When a (11-20)-oriented surface of SrBa2Si6 in P-3m1, No. 164 (slab thickness = 8.0 Å) is calculated with LDA, the calculated E_gap is 0.0 eV. When the (100) surface of RbAuI3 in C2/m (11.7 Å film) is calculated with HSE06@PBE, the calculated E_gap is 1.2 eV. Experimentally, bulk RbAuI3 (distorted double perovskite, monoclinic, C2/m) has a band gap of 1.11 eV (powder absorption spectroscopy). We ran PBEsol on a (100)-cut slab of MoO2 (thickness ~9 Å, Se replacing the outermost O atoms) and found that its calculated E_gap is 0.0 eV. When the (11-20) surface of Si2GeSn in P3m1 (4.1 Å film, hydrogen-capped) is calculated with PW91, the calculated E_gap is 2.5 eV. When rock salt SrSe in Fm-3m, No. 225 is calculated with PBEsol, the calculated E_gap is 2.1 eV. In the lab, SrSe (Fm-3m) shows a band gap of 3.81 eV (single crystal, optical spectra). When a (110) film of GaSb (about 9 Å thick) is calculated with PBEsol+D3, the calculated E_gap is 0.6 eV. When the (100) surface of TiSiGe in Fdd2 (4.9 Å film) is calculated with LDA, the calculated E_gap is 0.0 eV. We ran PBE+D3(BJ) on an atomically thin sheet of Re3Se4Cl in P-1, No. 2 (2L) and found that its calculated E_gap is 1.1 eV. In experiments on bulk Re3Se4Cl (P-1), the band gap is 1.58 eV (scanning tunnelling spectroscopy).